Calculated properties

compound; symmetry; system; measured; functional; remark; result
AlGa4P4Sb; #44; -1% (001) biaxial strain; -; DFT (r2SCAN); without LO-TO splitting; highest phonon wavenumber at q = 0 (without LO–TO splitting) 444 cm⁻¹
Cs2F6GaRb; #225; -; -; SevenNet-l3i5 (machine-learned potential); -; V/N 20 Å³/atom
Sc3Rb2CuO6; C2/m; -; -; hybrid DFT (HSE06); -; "photon energy at which the absorption coefficient reaches 10 μm⁻¹ 5.370 eV; reflectance at 589 nm 10.12 %; index of refraction n for 589 nm light 1.933; 589 nm extinction coefficient 0.000; index of refraction n for 193 nm light 2.470; 193 nm extinction coefficient 0.701"
CoCu2In; #123; -; -; hybrid DFT (HSE06); -; calculated Eg 0.0 eV
Gd2La2N3O; #6; -; -; SevenNet-l3i5 (machine-learned potential); -; bulk modulus 136 GPa
As4In5Sb; #160; +1.5% [11-20] uniaxial strain; -; DFT (LDA); -; calculated Eg 0.0 eV
Ti2Sn; P63/mmc; +3% biaxial strain in the (0001) plane; -; DFT (LDA); -; "density of states within about 0.2 eV of the Fermi energy 0.662 states/eV per atom; strain energy 27.69 meV/atom; average in-plane stress (σxx + σyy)/2 (tensile > 0) 8.599 GPa"
BaK2O7Ta2; #139; -; -; DFT (r2SCAN); -; ΔEf -3.0 eV/atom
O4SiTi; #30; -; -; rigid-ion Morse (force field); "doubtful: it relaxed to a cell whose proportions differ from the given one's by over 8%; without LO-TO splitting"; highest phonon wavenumber at q = 0 (without LO–TO splitting) 955 cm⁻¹
Cs3Pd2RbTe4; #5; under an applied pressure of 2 GPa; -; DFT-PBEsol; without LO-TO splitting; highest phonon wavenumber at q = 0 (without LO–TO splitting) 213 cm⁻¹
AuCuIn4; #123; -; -; OFR2; -; density of states within about 0.2 eV of the Fermi energy 0.341 states/eV per atom
Sr2Zn; #139; -; -; hybrid DFT (HSE06); -; ΔEf -0.1 eV/atom
HfIn3N4; Pm-3m; -; -; DFT-PBEsol; -; density of states within about 0.2 eV of the Fermi energy 0.260 states/eV per atom
BeZnSnSiP4; I-4; -; -; GLLB-SC; -; reciprocal of the direction-averaged inverse hole effective mass 0.271 m_e
MnMo3; #65; -; -; PET-OMat-S (machine-learned potential); -; min. optical phonon freq. at Γ (imag. as negative) 111.8 cm⁻¹
BaNiP2V; #119; -; -; SevenNet-0 (machine-learned potential); -; "VRH shear modulus G 32.30 GPa; Young's modulus (Voigt–Reuss–Hill average) 86.05 GPa; elastic constant C11 128.2 GPa; elastic constant C12 73.14 GPa; elastic constant C13 66.10 GPa; elastic constant C33 107.0 GPa"
zinc-blende AlP; #216; -2.4% (111) biaxial strain; unstrained AlP (zincblende, F-43m): smallest direct gap 3.62 eV (300 K, excitonic gap, photoluminescence); hybrid DFT (HSE06); -; calculated smallest direct gap 4.218 eV
Cd2In3GaO8; R-3m; -; -; DFT (r2SCAN); -; V/N 13 Å³/atom
Mo2P3; P-6m2; +1.5% biaxial strain in the (0001) plane; -; PET-MAD-S 1.6 (machine-learned potential); -; min. optical phonon freq. at Γ (imag. as negative) 146.4 cm⁻¹
Hf3ZrSn2; P-4m2; -; -; PET-OMAD-S (machine-learned potential); -; "elastic constant C11 102.0 GPa; elastic constant C12 102.1 GPa; elastic constant C13 84.84 GPa; elastic constant C33 203.4 GPa; elastic constant C44 24.31 GPa"
BaBiO6Ta; #149; -; -; PBEsol+U; -; reciprocal of the direction-averaged inverse hole effective mass 2.059 m_e
AlNb2W3; #123; -; -; TPSS; -; calculated Eg 0.0 eV
Co2LaSi2Zr; #164; -3% (0001) biaxial strain; -; hybrid DFT (HSE06); -; calculated Eg 0.0 eV
S3Zr; #11; +1.5% [010] uniaxial strain; "S3Zr (P21/m): a = 5.111, b = 3.618, c = 8.973 Å (powder XRD at room temperature, on the paper's own axes); unstrained S3Zr (monoclinic, P21/m): density 3.66 g/cm³ (298 K)"; r2SCAN+D3(BJ); -; "lattice parameter a 5.122 Å; b lattice parameter 3.688 Å; lattice constant c 8.949 Å; calculated density 3.711 g/cm^3; average nearest-neighbor distance ⟨dNN⟩ 2.340 Å; minimum first-shell coordination distance d_min of Zr 2.615 Å"